Simulation summary

Compound	Symmetry	Case	Theory	Remark	Theoretical electronic band gap [eV]	measured
wolframite-type GaO4Ta	P2/c	-	HSEsol	-	5.22	band gap 4.61 eV (powder, diffuse reflectance)
monoclinic F5RbSi	Pc	-	PBE0	-	10.26	-
tetragonal F5RbTe	I4mm	-	PBE0	-	7.67	-
AuNbI6	P-31c	-	r²SCAN+rVV10	-	0.07	-
rhombohedral FeNiSb2Ti2	R3m	spin-paired calculation	GGA-PBE	-	0.94	-
YFe2H6	F-43m	-	r²SCAN	-	0.28	-
monoclinic Cl2Pd3S4	C2/m	-	r²SCAN+rVV10	-	0.56	-
alpha-GeSe	-	-	HSE	-	0.34	band gap 1.08 eV (indirect)
monoclinic LaLiO2	P21/c	-	HSE	-	5.19	-
CrNbO4	Pnc2	-	HSE	-	3.47	CrNbO4 (alloy, P42/mnm): band gap 2.39 eV (UV-vis diffuse reflectance)
tetragonal AuFSr	P4/nmm	-	PBE0	-	1.44	-
CsScS2	I-42d	-	an optimally tuned hybrid with spin-orbit coupling	-	4.95	-
orthorhombic Br2Yb	Pnma	-	HSE	-	3.27	-
orthorhombic As4Se3	Pnma	-	r²SCAN+D4	-	1.69	-
Li3CuO2	P42/mcm	-	r²SCANh	-	2.91	-
tetragonal Ge2HoNb2Ru4	P4/mmm	-	GGA-PBE	4f levels left out	0.00	-